DFT results

cubic SrTiO3 (Pm-3m) by HISS -> calculated maximum gap around the Fermi energy 4.048 eV, calculated energy of the lowest unoccupied state relative to the highest occupied state 4.048 eV [observed: band gap = 3.2 eV (powder, photoelectrochemical photocurrent spectrum)]